Calculated properties

Calculations on ordered Ta₀.₂₅Nb₀.₇₅As₀.₅P₀.₅ (space group C2) ((001) plane strained biaxially by +4.5%) with PET-OMat-S (machine-learned potential) yield an atomic volume of 18.1 Å³/atom.
Calculations on Cu2Al9 (space group P21/c) with HSE yield a theoretical bandgap of 0.00 eV.
Calculations on Mo₃V₃Ge₂ (space group Pmm2) with MACE-MPA-0 (machine-learned potential) yield a shear modulus (VRH average) of 100.6 GPa, an aggregate Young's modulus Y (VRH) of 258.7 GPa, a Voigt-Reuss-Hill Poisson ratio ν_VRH of 0.286, a polycrystalline longitudinal sound velocity of 6.303 km s⁻¹, a transverse elastic wave velocity in the polycrystal of 3.450 km s⁻¹ and a Debye temperature from elastic constants of 470.9 K.
Calculations on Fe2Sn (space group P-3m1) with LDA yield an E_f of 0.19 eV per atom.
With r²SCAN, we obtain for GaCaAsO (space group P6₃mc) (shear strain of +1.5% between the [0001] and [11̄00] directions) a direction-averaged hole mass m_h (harmonic mean) of 0.235 m_e, a strain energy of 0.435 meV/atom and a τ of 0.492 GPa.
Calculations on AuScHg (space group P6̄2m) with PET-OMat-S (machine-learned potential) yield a bulk modulus B_0 of 93 GPa.
With r²SCAN, we obtain for MgBaAsO₄F (space group C2/c) (remark: doubtful) a direction-averaged hole mass m_h (harmonic mean) of 2.415 m_e.
Calculations on B19 VPt (space group Pmma) (at 10 GPa) with r²SCAN yield an atomic volume of 13.6 Å³/atom. In experiments on VPt (P4/mmm) at ambient pressure, the volume is 14.08 Å³/atom (diffraction).
With HSE, we obtain for Au₆TaSb (space group P4/mmm) a lowest zone-center optical phonon frequency (negative if imaginary) of 36.65 cm-1.
With TM, we obtain for ZnTe (zinc telluride) (space group R3m) a direction-averaged hole mass m_h (harmonic mean) of 0.264 m_e. Measurements on ZnTe (zincblende, F-43m) find a hole mass of 0.65 m_e.
Calculations on Na₉NTe₃ (space group Pm3̄m) with GGA-PBEsol yield an atomic volume of 25.4 Å³/atom.
Calculations on Al₃Ga₄SbAs₆ (space group R3m) (shear strain of +2.25% between the [112̄0] and [0001] directions) with MACE-MPA-0 (machine-learned potential) yield a strain energy of 1.027 meV/atom and a τ of 0.599 GPa.
With HSE06+D3(BJ), we obtain for C₇H₄I₂Se (space group P2₁/m) a theoretical lowest direct bandgap of 1.489 eV.
Calculations on RhCo4Ga5 (space group P4/mmm) (+0.5% uniaxial strain along [001]) with r²SCAN yield a N(E) within ~0.2 eV of E_F of 0.411 states/eV per atom, a spin polarization ratio near the Fermi energy of 32.82 % and a maximum spin magnetic moment on a single atom of 0.637 μB.
Calculations on Mn₃ScS₄ (space group R3̄m) with GGA-PBEsol yield an atomic volume of 16.3 Å³/atom.
Calculations on MgV2P2O10 (space group C2/m) (-1% uniaxial strain along [010]) with PET-OMat-S (machine-learned potential) yield a strain energy of 0.923 meV/atom and a σ (uniaxial, tension positive) of -2.490 GPa.